Lu1 O8 Sc1 Ta2 [No. 3], -1.5% biaxial strain in the (001) plane
functional: MACE-MPA-0+D3(BJ) (machine-learned potential)
mean atomic volume: 12 Å³/atom

cubic double perovskite Sr₂ZnMoO₆
functional: CHGNet 0.3.0+D3(BJ) (machine-learned potential)
mean atomic volume: 13 Å³/atom
lab value: Sr2ZnMoO6 (I4/m): volume = 12.46 Å³/atom (diffraction)

TiO2(B) [C2/m]
functional: Buckingham (force field)
mean atomic volume: 12 Å³/atom
lab value: TiO2 (P42/mnm): volume = 10.39 Å³/atom (300 K, diffraction)

Ge4SSeTe2 [Pm], Pm order with 17% unlike pairs
functional: rev-vdW-DF2
mean atomic volume: 25 Å³/atom

Ga1 O3 Sc1 [No. 161]
functional: MACE-MPA-0+D3(BJ) (machine-learned potential)
mean atomic volume: 11 Å³/atom

ordered KTa₀.₅Nb₀.₅O₃ [No. 99]
functional: PET-MAD-S 1.6 (machine-learned potential)
mean atomic volume: 13 Å³/atom

ordered Zr₀.₇₅Hf₀.₂₅O₂ [No. 38]
functional: MACE-MPA-0+D3(BJ) (machine-learned potential)
mean atomic volume: 11 Å³/atom

Al1 Bi2 Fe1 O6 [No. 123]
functional: r2SCAN
remark: doubtful
mean atomic volume: 11 Å³/atom

ordered In₀.₄Al₀.₆P₀.₂Sb₀.₈ [No. 160]
functional: PET-OMat-S (machine-learned potential)
mean atomic volume: 31 Å³/atom

Be3 Cd1 Hg1 Se5 [No. 44], -1.2% uniaxial strain along [100]
functional: PBE
mean atomic volume: 22 Å³/atom

C1 N4 Ta2 W3 [No. 38], -0.5% uniaxial strain along [001]
functional: PET-MAD-S 1.6 (machine-learned potential)
mean atomic volume: 10 Å³/atom

Ge1 Si1 Zr1 [No. 22]
functional: PBEsol
mean atomic volume: 17 Å³/atom

In1 Na1 Y2 Zn8 [No. 25], +0.8% uniaxial strain along [001]
functional: PBE
mean atomic volume: 19 Å³/atom

K2 Mo1 S6 Zr1 [No. 123], at 6 GPa
functional: PET-OMAD-S (machine-learned potential)
mean atomic volume: 21 Å³/atom

cubic potassium hexabromostannate [No. 225], -0.5% biaxial strain in the (110) plane
functional: PET-MAD-S 1.6 (machine-learned potential)
mean atomic volume: 33 Å³/atom

anhydrite (CaSO4) [Cmcm]
functional: r2SCAN
mean atomic volume: 13 Å³/atom
lab value: volume = 12.71 Å³/atom (diffraction)